NbSiSb (No. 129)
functional: PBEsol
bulk modulus: 148 GPa

Er<sub>5</sub>S<sub>7</sub> (No. 12)
functional: r2SCAN
bulk modulus: 87 GPa

defect chalcopyrite zinc gallium telluride
functional: r²SCAN+rVV10
bulk modulus: 37 GPa
lab value: ZnGa2Te4 (alloy, I-42m): bulk modulus = 39.8 GPa (295 K, diamond-anvil X-ray diffraction to 12.1 GPa)

ZrTaCo<sub>4</sub> (No. 216)
functional: r2SCAN
bulk modulus: 199 GPa

KCrV<sub>2</sub>O<sub>7</sub> (No. 13)
functional: r²SCAN+U
bulk modulus: 72 GPa

Pd5Al (Pnma)
functional: r2SCAN
bulk modulus: 178 GPa

Re<sub>2</sub>C (No. 194)
functional: r2SCAN
bulk modulus: 425 GPa
lab value: bulk modulus = 375 GPa (single crystal, single-crystal XRD under compression)

Pt<sub>3</sub>Rh<sub>2</sub>Se<sub>10</sub> (No. 12)
functional: r²SCAN+rVV10
bulk modulus: 67 GPa

clinohedrite (CaZnSiO<sub>4</sub>·H<sub>2</sub>O)
functional: PBEsol
bulk modulus: 95 GPa

TaNbSe<sub>3</sub> (No. 11)
functional: r2SCAN
bulk modulus: 68 GPa

ScTi<sub>3</sub>N<sub>4</sub> (No. 65)
functional: r2SCAN
bulk modulus: 274 GPa

Mo<sub>2</sub>AlGe<sub>3</sub> (No. 153)
functional: r2SCAN
bulk modulus: 179 GPa

BiIn3Te2 (I4/mmm)
functional: r2SCAN
bulk modulus: 46 GPa

V12RhGe3 (Pmmm)
functional: r2SCAN
bulk modulus: 206 GPa

Ag<sub>3</sub>TaS<sub>4</sub> (No. 215)
functional: r²SCAN+rVV10
bulk modulus: 26 GPa

Ti<sub>5</sub>VC<sub>6</sub> (No. 12)
functional: r2SCAN
bulk modulus: 273 GPa

Ca<sub>3</sub>Au<sub>4</sub> (No. 148)
functional: r²SCAN+rVV10
bulk modulus: 62 GPa

ThIrGa (No. 189)
functional: r2SCAN
bulk modulus: 141 GPa

Sc<sub>2</sub>Zr (No. 12)
functional: r²SCAN+rVV10
bulk modulus: 69 GPa

Sc6As2S (C2/m)
functional: r2SCAN
bulk modulus: 83 GPa

LuZr<sub>2</sub>N<sub>3</sub> (No. 12)
functional: r2SCAN
bulk modulus: 239 GPa

LuGa(BO<sub>3</sub>)<sub>2</sub> (No. 148)
functional: r2SCAN
bulk modulus: 185 GPa

Fe<sub>5</sub>Ga<sub>2</sub>Ge (No. 139)
functional: r2SCAN
bulk modulus: 140 GPa

Ag<sub>2</sub>ZrTeO<sub>6</sub> (No. 148)
functional: r2SCAN
bulk modulus: 177 GPa

Zr<sub>6</sub>Ni<sub>23</sub> (No. 225)
functional: r²SCAN+rVV10
bulk modulus: 196 GPa

ordered In<sub>1.5</sub>Al<sub>0.5</sub>O<sub>3</sub> (No. 148)
functional: r2SCAN
bulk modulus: 181 GPa

Zn15NiW8O32 (P1)
functional: r²SCAN+U
bulk modulus: 90 GPa

Bi<sub>3</sub>AlS<sub>6</sub> (No. 11)
functional: r²SCAN+rVV10
bulk modulus: 25 GPa

KGdCuO<sub>3</sub> (No. 11)
functional: r²SCAN+U+rVV10
bulk modulus: 90 GPa

Al<sub>8</sub>Sb<sub>7</sub>N (No. 216)
functional: r²SCAN+rVV10
bulk modulus: 60 GPa

In3Se4 (R-3m)
functional: PBEsol
bulk modulus: 33 GPa

HgNi<sub>2</sub>Se<sub>3</sub> (No. 164)
functional: r²SCAN+rVV10
bulk modulus: 66 GPa